DD-RSH-CAM gives Rb2ZrCl4Br2 (I4/m, tetragonal) a computed minimum vertical band gap of 6.629 eV. In experiments on Rb2ZrCl4Br2 (alloy, Fm-3m), the optical gap is 3.78 eV (optical band gap).
r2SCAN gives CeMg2Si2-type BaPd2As2 a computed electronic band gap of 0.00 eV. In the lab, it shows a band gap of 0 eV (a metal, no gap).
r2SCAN gives alpha-VIr (Cmmm, orthorhombic) (uniaxially strained by +2.4% along [010], zero transverse strain) a computed electronic band gap of 0.00 eV.
PBEsol gives TiMo4Al3 (I4/mmm) an average DOS within approximately ±0.2 eV of the Fermi level of 0.625 states/eV per atom.